r2SCAN+D3(BJ)-ATM run on hexagonal VZr2 in P6/mmm finished: total magnetic moment per atom = 0.45 μ_B/atom
HSE06 run on tetragonal AgZn3 in I4/mmm, in the PdZn3 lattice (remark: doubtful) finished: ⟨v_F⟩ = 13.30 10⁵ m/s
LDA run on hexagonal TiBiS2 in P-6m2 finished: cell volume per atom = 20.5 Å³/atom
BEEF-vdW run on tetragonal ZrTiMnPd in P4mm finished: cell volume per atom = 16.1 Å³/atom
HISS run on orthorhombic SrGaAlTeSe3 in Aem2, in the SrInAlTeSe3 lattice finished: calculated bandgap = 2.34 eV
PET-OMat-S (machine-learned potential) run on Ag3Sb11 in Cm finished: lowest zone-center optical phonon frequency (negative if imaginary) = 20.42 cm^-1
PET-MAD-S 1.6+D3(BJ) (machine-learned potential) run on trigonal Bi2STeCl2 in P3m1 finished: formation energy per atom = -0.77 eV per atom
SevenNet-l3i5 (machine-learned potential) run on hexagonal Ti4GaC2Se in P-6m2 finished: B_0 = 140 GPa
PET-MAD-S 1.6 (machine-learned potential) run on Rb2SeCl4Br2 in I4/mmm finished: C44 = 10.19 GPa, Poisson's ratio from the Hill-averaged bulk and shear moduli = 0.273, longitudinal acoustic velocity (polycrystalline average) = 2.687 km/s, transverse sound velocity v_t of the polycrystalline aggregate = 1.500 km/s, elastic Debye temperature θ_D = 159.6 K
PBEsol run on tetragonal BaYF5 in P4/mmm, -2.25% equibiaxial strain in (001) (remark: without LO-TO splitting) finished: highest Γ-point phonon frequency = 430 cm^-1
r2SCAN run on hexagonal MgMoN2 in P63/mmc finished: a-axis length = 2.911 angstrom, c = 10.52 angstrom, density ρ = 6.379 g cm⁻³, average nearest-neighbor distance = 2.127 angstrom; vs measured: a = 2.911, c = 10.55 Å (powder XRD)
PBEsol+DMFT run on antiperovskite Cr3PtN finished: highest long-lived on-site d-electron moment in the paramagnetic (PM) phase = 0.914 μB, instantaneous d-shell moment (maximum over sites) = 2.244 μB, quasiparticle mass enhancement = 1.944
DD-RSH-CAM run on tetragonal MgHfN2 in I41/amd finished: calculated lowest direct bandgap = 1.903 eV
BEEF-vdW run on rhombohedral BaPdAu2 in R-3m finished: formation energy per atom = -0.56 eV per atom
PBEsol+U run on rhombohedral Co4P4Se3S in R3 finished: static dielectric constant κ = 22.9
HSE06 run on tetragonal Ba4PbO5 in I4, +3% biaxial strain in (001), no Poisson relaxation finished: calculated lowest direct bandgap = 3.965 eV